r²SCAN+rVV10 gives a substitutional cobalt impurity at the ruthenium site (CoRu) in SrRuIr2Ga4 (R-3m, #166) (1 in 4) a substitutional energy of 0.3 eV.
PET-MAD-S 1.6 (machine-learned potential) predicts that W substituting for La in La2Cu2O5 (Pbam) (1 in 8) has a substitutional energy of 4.4 eV.
HSE06 gives SnGeSi14 (I-4m2) a calculated largest energy gap near the Fermi level of 0.781 eV and a calculated energy gap between occupied and unoccupied states of 0.781 eV.
GGA-PBEsol gives Hf3Ir2Cu (P2/m) (remark: doubtful: it relaxed to a cell whose proportions differ from the given one's by over 8%) an average volume per atom of 17 A^3/atom.
HSE06 gives the SrAu5Zn (1 0 0) surface (I-4m2, #119) (10.7 Å film) (remark: doubtful) a density of states within about 0.2 eV of the Fermi energy of 0.262 states/eV per atom.
HSE06 predicts that the manganese aluminum (1 0 0) surface (Pmma, #51) (21.3 Å film) has a calculated electronic band gap of 0.0 eV.
HSE12s gives the Cu3Au-type VIr3 (3 1 1) surface (4.6 Å film) a density of states within about 0.2 eV of the Fermi energy of 0.750 states/eV per atom.
TASK gives a substitutional iron impurity at the vanadium site (Fe_{V}) in L12 VRh3 (1 in 8) a density of states within about 0.4 eV of the Fermi energy of 0.690 states/eV per atom, a degree of spin polarisation around E_F of 6.72 %, a M_tot per cell of 4.913 μ_B and a maximum site-projected spin moment of 3.569 μ_B.
GGA-PBEsol gives a neutral cobalt vacancy defect (VCo) in CoNi2AgAl4 (P4/mmm, #123) (32-atom cell, from the pure elements) an E_form of 0.7 eV.
AM05 gives a neutral molybdenum antisite on the cobalt site (MoCo) in MoCoNi2Si5 (I-4m2, #119) (45-atom cell) a density of states within about 0.4 eV of the Fermi energy of 0.416 states/eV per atom.
LAK predicts that ZrIrSb (P-42m) has a calculated electronic band gap of 0.0 eV. In experiments on ZrIrSb (F-43m), the optical gap is 1.9 eV (diffuse reflectance).
LDA predicts that the perovskite YGaO3 (0 0 1) surface (Pnma, #62) (10.5 Å film) has a calculated electronic band gap of 2.7 eV.
HISS gives CrNiP (P-62m, #189) a maximum site-projected spin moment of 3.472 μ_B.
GGA-PBEsol predicts that a neutral germanium vacancy defect (VGe) in Hf3Co4Ge2Si2 (Immm, #71) (33-atom cell) has a density of states within about 0.4 eV of the Fermi energy of 0.688 states/eV per atom.
r²SCAN+D3(BJ)+SOC gives the (11-20) surface of Nb2CSi (P63/mmc) (8.0 Å film) a work function Φ of 3.9 eV.
SevenNet-0 (machine-learned potential) predicts that NiPd2Zn3 (P4/mmm) (remark: doubtful: it relaxed to a cell whose proportions differ from the given one's by over 8%) has an elastic modulus C44 of 48.78 GPa and a Poisson's ratio (Voigt–Reuss–Hill average) of 0.422.
r²SCAN predicts that Zr4SiC2P (P-6m2) has a ΔH_f of -1.1 eV/atom.
PET-OMat-S (machine-learned potential) predicts that La2Pd2Cu (Immm, #71) has an average volume per atom of 23 A^3/atom.
HISS predicts that the CoGa2 (0 0 1) surface (Cmcm, #63) (12.1 Å film) (remark: doubtful: it includes the strain energy of another functional's geometry) has a specific surface energy of 1.5 J m⁻².
TASK predicts that the ordered Ga0.2Al0.8P0.8As0.2 (0 1 0) surface (Cm, #8) (3.9 Å film) has an E_vac − E_CBM of 3.1 eV.
rVV10 gives a substitutional antimony impurity at the molybdenum site (SbMo) (site 3 of 4) in TaMo4Se10 (P1, #1) (1 in 8) a density of states within about 0.4 eV of the Fermi energy of 0.301 states/eV per atom.
r²SCAN+SOC gives the Ti3MoPt (0 0 1) surface (Cmcm, #63) (6.6 Å film) a calculated electronic band gap of 0.0 eV.
r²SCAN gives the (110) surface of LaNb2O6 (C2/m) (14.7 Å film) a calculated electronic band gap of 0.7 eV.
r²SCAN+D3(BJ)-ATM gives a substitutional gold impurity at the vanadium site (Au_{V}) (10-fold site) in SrV3O7 (Pmmn, #59) (8.33% Au) a calculated energy gap between occupied and unoccupied states of 0.133 eV.
vdW-DF2 gives a neutral germanium vacancy defect (VGe) (6-fold site) in IrPtGe2 (P2_1/m, #11) (32-atom cell, from the pure elements) (remark: doubtful: it includes the strain energy of another functional's geometry) an E_form of 0.9 eV.
optPBE-vdW predicts that a substitutional magnesium impurity at the tantalum site (MgTa) in CuAl2-type Ta2Ni (1 in 16) has a density of states within about 0.4 eV of the Fermi energy of 0.929 states/eV per atom.
r²SCAN predicts that the YPdGa (0 0 1) surface (Pnma, #62) (3.8 Å film) has a work function Φ of 2.8 eV.
GGA-PBEsol predicts that a neutral cadmium vacancy defect (VCd) (site 2 of 2) in Cd4HfSnO8 (P2/m, #10) (28-atom cell, from the pure elements) has an E_form of 4.5 eV.
HSE06 predicts that BaMnIrAs2 (I-4m2, #119) (remark: not the ground state) has a magnetization M of 0.7 μ_B/atom.
r²SCAN gives Ta substituting for Mo (site 2 of 2) in K2Mo3As3 (P-6m2) (1 in 12) a substitutional energy of -0.1 eV.
r²SCAN gives HfV2MoO10 (Pmn2_1, #31) a length of lattice vector a of 5.591 angstrom, a cell parameter along the b axis of 11.95 angstrom and a cell length c of 7.031 angstrom.
HISS gives ThZrTiO6 (Cm, #8) a calculated electronic band gap of 5.8 eV.